According to revPBE, MgZnO2 (space group R3m) has a formation energy from the elements of -1.96 eV atom⁻¹.

According to GFN1-xTB (tight binding), hcp Ru (space group P63/mmc) (+0.5% biaxial strain in the (0001) plane) has an E_strained − E_unstrained of 1.122 meV per atom and a half-trace of the in-plane stress tensor (compression negative) of 2.260 GPa.

At the PBE+D3(BJ) level, Janus SnSSe (space group P3m1) shows a volume of 23.9 Å³/atom.

At the PBE level, In8SeSTe6 (space group Cmm2) (+2% uniaxial strain along [001]) shows a volume of 33.0 Å³/atom.

At the PBEsol level, C15 HfMo2 shows a minimum optical phonon frequency ω_min at the Γ point (imaginary modes negative) of 140.7 cm⁻¹.

According to LDA (VWN), ScTaO4 (scandium tantalate) (space group P-4m2) (at 10 GPa) has a hole effective mass (harmonic mean over directions) of 1.119 mₑ.

At the rev-vdW-DF2 level, Ge2Ti2Te5 (space group P-3m1) (+0.75% biaxial strain in the (11-20) plane) shows a strain component in the direction normal to (11-20) of -0.386 %.

At the PBEsol level, HfZrO4 (HZO) (space group P2_1) shows a computed energy gap of 3.68 eV.

At the SevenNet-0 (machine-learned potential) level, Ge3C (space group C2/m) (+2% biaxial strain in the (010) plane) shows a volume of 17.7 Å³/atom.

At the PBE level, Mo6Co7 mu phase shows a density of states N(E) averaged over approximately E_F ± 0.4 eV of 1.163 states/eV per atom, a spin polarisation of the electronic states near the Fermi level of -5.45 % and a max. atomic spin moment m_s of 1.017 μB.

According to HSE06@PBE, wurtzite CdS (space group P63mc) (+6.75% shear strain between [0001] and [1-100]) has a computed E_g^dir of 2.015 eV. Experiment gives unstrained CdS (hexagonal, P63mc) a band gap of 2.42 eV.

At the r²SCAN level, Ni2CoPtAl4 (space group P4/mmm) (on the lattice of Ru2CoPtAl4) shows a net spin moment of 0.09 Bohr magnetons per atom.

At the MACE-MPA-0+D3(BJ) (machine-learned potential) level, W3MoS8 (space group Imm2) (+2% uniaxial strain along [100], other dimensions held) shows an E_strained − E_unstrained of 5.839 meV per atom and a uniaxial stress (+ tensile, − compressive) of 5.045 GPa.

At the PBEsol level, Nb2MoN3 (space group P-6m2) shows a formation energy from the elements of -1.01 eV atom⁻¹.

At the PBE level, Mg2SnS4 (space group Pnma) (+2.4% uniaxial strain along [010], other dimensions held) shows an average nearest-neighbor distance of 2.465 angstrom, a shortest Sn–neighbor distance in the first coordination shell of 2.396 angstrom and a longest Sn–neighbour distance in the first coordination sphere of 2.435 angstrom.

At the r²SCAN level, In2GaScN4 (space group Pm) shows a hole effective mass (harmonic mean over directions) of 0.443 mₑ.

At the GLLB-SC level, 2H-tungsten diselenide (+0.5% biaxial strain in the (0001) plane) shows a computed energy gap of 1.34 eV. When unstrained WSe2 (2H, P63/mmc) is measured, the band gap is 1.2 eV.

According to PBE, InAl3O6 (space group Cm) has a formation energy from the elements of -2.35 eV atom⁻¹.

According to PW91, GeSi9 (space group I-4m2) (on the lattice of SnSi9) has a computed energy gap of 0.65 eV.

At the PBEsol level, PtAu (space group P-6m2) (+1.5% biaxial strain in the (0001) plane) shows a cell length a of 2.825 angstrom, a cell parameter along the c axis of 4.695 angstrom, a density of 20.07 g cm⁻³, an average nearest-neighbor distance of 2.825 angstrom, a shortest Au–neighbor distance in the first coordination shell of 2.825 angstrom and a longest Au–neighbour distance in the first coordination sphere of 2.858 angstrom.

According to SevenNet-0 (machine-learned potential), Pb2NbZrO6 (space group P4/mmm) has a minimum optical phonon frequency ω_min at the Γ point (imaginary modes negative) of -106.8 cm⁻¹.

At the PBEsol level, In5N2P2As (space group I-4m2) (+2% biaxial strain in the (001) plane, other dimensions held) shows an average nearest-neighbor distance of 2.390 angstrom, a shortest P–neighbor distance in the first coordination shell of 2.535 angstrom and a longest P–neighbour distance in the first coordination sphere of 2.537 angstrom.

At the PBE level, ZrMoO4 (space group P2_1) (+3% uniaxial strain along [001]) shows a density of states N(E) averaged over approximately E_F ± 0.4 eV of 0.371 states/eV per atom.

According to revTPSS, CrTiCN (space group Cm) has a net spin moment of 0.00 Bohr magnetons per atom.

According to MACE-MPA-0 (machine-learned potential), InAuAl2P4 (space group Pmm2) (-2.4% uniaxial strain along [010]) has an E_strained − E_unstrained of 2.849 meV per atom and a uniaxial stress (+ tensile, − compressive) of -1.671 GPa.

At the PBE level, Sn2PbSi5 (space group Pm) (+2.4% biaxial strain in the (001) plane) shows a cell length a of 6.121 angstrom, a lattice parameter b of 4.302 angstrom, a cell parameter along the c axis of 8.290 angstrom, a density of 4.450 g cm⁻³, an average nearest-neighbor distance of 2.485 angstrom and a shortest Pb–neighbor distance in the first coordination shell of 2.687 angstrom.

At the AM05 level, VO2 (space group Fm-3m) shows a density of states N(E) averaged over approximately E_F ± 0.2 eV of 0.651 states/eV per atom, a mean Fermi velocity ⟨v_F⟩ of 1.487 10⁵ m/s, a spin polarisation of the electronic states near the Fermi level of 100 % and a max. atomic spin moment m_s of 1.119 μB.

According to PBE, Nd3Co2Si3 (space group Cmcm) has a formation energy from the elements of -0.61 eV atom⁻¹.

At the PET-OMat-S (machine-learned potential) level, IrCo7 (space group P-6m2) shows a minimum optical phonon frequency ω_min at the Γ point (imaginary modes negative) of 52.50 cm⁻¹.

At the PBEsol level, Ga4AlAs5 (space group I-4m2) (remark: doubtful: it includes the strain energy of another functional's geometry) shows a formation energy from the elements of -0.33 eV atom⁻¹.

At the LDA level, In4As3N (space group P-43m) (remark: doubtful) shows a density of states N(E) averaged over approximately E_F ± 0.2 eV of 0.112 states/eV per atom.

According to SevenNet-0 (machine-learned potential), TaMoW2 (space group F-43m) has a formation energy from the elements of -0.23 eV atom⁻¹.